Simulation summary

Measurements on BaBiBS4 (C2/m) find a band gap of 2.34 eV (experimental value quoted from Geng et al.).
Task: estimate the TM result for BaBiBS4 (C2/m).
Answer: calculated Eg (direct) 2.199 eV

Q: What does mBEEF give for BaBiO3 (Pm-3m) (at a pressure of 4 GPa)?
A: The electronic DOS in a window of about ±0.2 eV centered on the Fermi energy is 0.150 states/eV per atom.

Task: estimate the HSE06 result for Cd2ZnS2Te (P3m1) (+0.75% uniaxial strain along [1-100]).
Answer: calculated Eg (direct) 0.530 eV

Task: estimate the PBEsol result for Gd3Cd7 (Cmmm).
Answer: net magnetization 2.16 μB per atom